First-principles data

With WC, we obtain for Y4LuP5 in I4/m (+1% biaxial strain in the (001) plane) a calculated band gap Eg of 0.00 eV.
With PET-OMat-S (machine-learned potential), we obtain for Fe8MnNi in P3m1 a formation enthalpy of 0.05 eV/atom.
Calculations on Li2PbF6 in R3 with HSE yield an electron effective mass m* of 1.03 m0.
With rev-vdW-DF2, we obtain for Cu₂N₂C₂SO in Pm a θD from elastic constants of 173.7 K.
With r²SCAN, we obtain for CrPtF₆ in P3̄1c (on the lattice of CoPtF6) a largest atomic spin magnetic moment of 2.562 μB.
Calculations on Ag₃BiGa₂Se₆ in I4̄ with SOGGA11 (remark: doubtful: it includes the strain energy of another functional's geometry) yield a formation enthalpy of -0.24 eV/atom.
With HSE, we obtain for Fe₅Ni₆Al in Immm (+1.5% uniaxial strain along [001]) a density of electronic states g(E) within roughly 0.4 eV on either side of the Fermi level of 0.277 states/eV per atom, a spin polarisation of the electronic states near the Fermi level of -23.43 % and a largest atomic spin magnetic moment of 3.351 μB.
With HSE, we obtain for PtZr₃S₆Se₂ in R3̄m (+0.8% uniaxial strain along [0001]) a lattice parameter a of 7.486 Å, a c-axis lattice parameter of 17.38 Å, a mass density of 4.837 g/cc, a mean nearest-neighbour distance of 2.503 Å, a smallest first-neighbour distance of selenium of 2.680 Å and a longest Se–neighbour distance in the first coordination sphere of 2.680 Å.
Calculations on CoPtCu₆ in P6̄m2 with HSE yield a calculated band gap Eg of 0.00 eV.
Calculations on HgTe in P6₄22 with Stillinger-Weber (force field) yield a polycrystalline shear modulus in the Voigt-Reuss-Hill approximation of 6.65 GPa, a Young's modulus (Voigt–Reuss–Hill average) of 19.14 GPa, an elastic stiffness c11 of 57.46 GPa, an elastic stiffness c12 of 42.05 GPa, an elastic stiffness c13 of 56.03 GPa and an elastic stiffness c33 of 91.27 GPa. When HgTe (F-43m) is measured, the shear modulus is 14.6 GPa (290 K, Hill average from single-crystal stiffnesses) and the Young's modulus is 39.4 GPa (290 K, Hill average from single-crystal stiffnesses).
With r2SCAN+D3(BJ), we obtain for WVS4 in R3m (remark: doubtful: it includes the strain energy of another functional's geometry) a formation enthalpy of -1.04 eV/atom.
With GGA-PBEsol, we obtain for Ba₃Tb₂O₅Cl₂ in I4/mmm (+2.4% biaxial strain in the (110) plane, other dimensions held) a net magnetic moment μ of 1.00 Bohr magnetons per atom.
Calculations on Ga₄AlSb₂As₃ in Imm2 with r²SCAN yield an electron effective mass m* of 0.05 m0.
Calculations on MoZrVTe₆ in Cm with rVV10 yield an average volume per atom of 27.6 Å³ per atom.
Calculations on Pb₂FeBiO₆ in Fm3̄m with PET-OMat-S (machine-learned potential) yield an average volume per atom of 14.1 Å³ per atom.
With GGA-PBEsol, we obtain for FeCoSi in P6₃/mmc a speed of sound (shear waves, polycrystal) of 3.083 km/s and a θD from elastic constants of 469.5 K.
Calculations on Ti3Al in P63/mmc (-0.5% biaxial strain in the (11-20) plane) with r²SCAN yield an average volume per atom of 16.5 Å³ per atom. When unstrained Ti3Al (P63/mmc) is measured, the volume is 16.72 Å³/atom (300 K, diffraction).
Calculations on MgAu₄In₂ in I4/mmm with r²SCAN yield a density of electronic states g(E) within roughly 0.2 eV on either side of the Fermi level of 0.312 states/eV per atom.
Calculations on Mg₂CdZnO₄ in P3m1 with PBEsol+D4 yield a hole effective mass mh* harmonically averaged over directions of 0.932 m0.
With GGA-PBEsol, we obtain for Li₂UF₈ in I4/mmm (remark: doubtful) an electron effective mass m* of 8.85 m0.
With GFN1-xTB (tight binding), we obtain for Zr₃Se₂ in I4/mmm (remark: doubtful: it relaxed to a cell whose proportions differ from the given one's by over 8%; without LO-TO splitting) a top zone-centre optical mode of 145 cm⁻¹.
Calculations on Y₁₂InSn₃ in P4/mmm with optB88-vdW (remark: doubtful: it includes the strain energy of another functional's geometry) yield a formation enthalpy of -0.40 eV/atom.
Calculations on Pb₃SiO₅ in I4/mcm with HSE yield a calculated lowest direct band-gap energy E_dir of 2.865 eV.
With r²SCAN, we obtain for TaTi₃C₂Si₂ in Pmm2 (at 6 GPa) (remark: doubtful: the average over energy may be far from the value at the Fermi level itself, and can even change the other way) a density of electronic states g(E) within roughly 0.2 eV on either side of the Fermi level of 0.489 states/eV per atom.
Calculations on C20H12Cl2N4O4 in Cc with rVV10 yield a calculated lowest direct band-gap energy E_dir of 1.397 eV.
Calculations on C12H12CrO6 in R3 (at 1 GPa) with r2SCAN+rVV10 yield a calculated band gap Eg of 3.57 eV.
Calculations on La2Pd5PtSi in Cm with r²SCAN yield an average volume per atom of 18.7 Å³ per atom.
Calculations on Y₃Ni₃Sn in Cmcm with MACE-MPA-0 (machine-learned potential) yield an average volume per atom of 20.4 Å³ per atom.
With HSE12, we obtain for Ti₄CoGa₃ in P4/mmm an average volume per atom of 14.8 Å³ per atom.
Calculations on ZrV3Se8 in R-3m with r2SCAN+rVV10 yield a density of electronic states g(E) within roughly 0.4 eV on either side of the Fermi level of 0.470 states/eV per atom, a spin polarisation of the electronic states near the Fermi level of 73.23 % and a largest atomic spin magnetic moment of 1.394 μB.
With EAM (force field), we obtain for Fe₄CoPt₃ in P4/mmm a softest optical mode frequency at q = 0 (negative if unstable) of 55.42 cm⁻¹.
Calculations on NaLiSc₂S₄ in P3m1 (-4.5% biaxial strain in the (0001) plane, other dimensions held) with r²SCAN (remark: doubtful: the cell may not be fully relaxed) yield an electron effective mass m* of 0.66 m0.